Within PET-MAD (a learned potential that was trained on r2SCAN), at its own relaxed structure and not DFT's, rutile SnO$_2$ [P4$_2$/mnm] is found to have an E$_f$ of -1.86 eV/atom. Experimentally, it has a formation enthalpy of -577.6 kJ/mol (298 K).

CrSb2 [Pnnm] was studied in r2SCAN0, where its cell volume per atom equals 23.8 Å3/atom. Experiment gives it a volume of 22.59 Å³/atom (diffraction).

Within PBEsol, B1 LiBr is found to have a highest vibrational frequency at Γ including longitudinal-transverse optical splitting of 337 cm⁻¹ and an ω$_{LO}$(Γ) of 337 cm⁻¹. As measured, LiBr (Fm-3m) has a zone-centre LO phonon of 325 cm⁻¹ (NaCl type, infrared reflectivity oscillator fit).

Within BLYP, AuCu3-type Pd$_3$Lu is found to have an E$_f$ of -0.92 eV/atom.

Within BEEF-vdW, hexagonal perovskite Nb$_4$Ba$_5$O$_{15}$ is found to have an E$_f$ of -2.98 eV/atom.

EuB$_6$ [Pm-3m] was studied in HSE06+D3, where its aggregate shear modulus equals 122 GPa, its Young's modulus of a randomly oriented polycrystal equals 293 GPa, its polycrystalline Poisson's ratio ν equals 0.199, its single-crystal elastic constant C11 equals 471 GPa, its single-crystal elastic constant C12 equals 8.0 GPa and its single-crystal elastic constant C13 equals 8.0 GPa. Experiment gives EuB6 (Pm-3m) a C11 of 415 GPa (single crystal, 200 K, ultrasonic) and a C12 of 42 GPa (single crystal, 200 K, ultrasonic).

Within SCAN, YbIn3 [Pm-3m] is found to have a longitudinal sound velocity of 3.38 km s⁻¹, a transverse speed of sound of 1.95 km s⁻¹ and a Debye temp. of 224 K.

sillenite Bi$_{12}$SiO$_{20}$ was studied in BLYP, where its length of lattice vector a equals 10.491 Å. Experiment gives it a = 10.1 Å (cubic, single crystal).

Within r²SCAN, GdN [Fm-3m] is found to have a length of lattice vector a of 4.974 Å. Experimentally, it has a = 4.999 Å (diffraction).

Within SCAN, Cs3Cu2I5 [Pnma] is found to have an E$_f$ of -1.13 eV/atom.

rock salt MgO (with r2SCAN cell and atomic positions) was studied in G0W0@HSE06, where its calculated band gap E$_g$ equals 8.48 eV. Experimentally, it has a band gap of 8.0 eV (NaCl type).

tetragonal WBaO$_4$ was studied in PBE, under hydrostatic pressure, where its B$_0$ equals 55 GPa. In experiments on it, the bulk modulus is 57 GPa.

CuSiO$_3$·H$_2$O [R-3] was studied in optB88-vdW, where its length of lattice vector a equals 14.680 Å and its lattice parameter c equals 7.813 Å. Measurements on it find a = 14.698, c = 7.192 Å (diffraction).

CdCl2-type NiI$_2$ was studied in HSE06+D3, where its high-frequency dielectric constant equals 5.90.

L12 Rh$_3$Ta was studied in PBEsol, where its magnetic moment per atom equals 0.00 μB/atom.

MnP-type IrSi [Pnma] was studied in rev-vdW-DF2, where its magnetic moment per atom equals 0.00 μB/atom.

Within HSE06+D3, Ca$_4$LaO$_{10}$B$_3$ [Cm] is found to have a length of lattice vector a of 8.085 Å, a lattice parameter b of 15.914 Å, a lattice parameter c of 3.596 Å and a crystallographic angle β of 101.39 °. Experiment gives it a = 8.168, b = 16.081, c = 3.63 Å (X-ray diffraction, on the paper's own axes).

CoNb2O6 [Pbcn] was studied in r2SCAN, with HSE06's ε∞, where its static dielectric constant ε$_0$ equals 24.5. Measurements on it find a static permittivity of 33 (298 K, component 33, at 5-500 kHz).

Ir$_3$La [R-3m] was studied in vdW-DF3-opt2, where its E$_f$ equals -0.53 eV/atom.

Within revPBE+D3, SnZrNi$_2$ [Fm-3m] is found to have an E$_f$ of -0.58 eV/atom.

In$_2$Zn$_3$S$_6$ [P3m1] was studied in PBE, where its calculated band gap E$_g$ equals 0.00 eV. Experiment gives In2Zn3S6 (P3m1) a band gap of 2.8 eV (optical absorption).

Within B3LYP, CrS [C2/c] is found to have a cell volume per atom of 18.8 Å3/atom. Measurements on CrS (P63/mmc) find a volume of 14.81 Å³/atom (diffraction).

Within revPBE, Ba4Ru3O10 [Cmce] is found to have a single-crystal elastic constant C33 of 117 GPa, a single-crystal elastic constant C44 of 44.2 GPa and a single-crystal elastic constant C66 of 32.3 GPa.

gaspéite (NiCO$_3$) was studied in r²SCAN, where its lattice parameter c equals 14.653 Å. Measurements on NiCO3 (R-3c) find a = 4.609, c = 14.737 Å (gaspeite).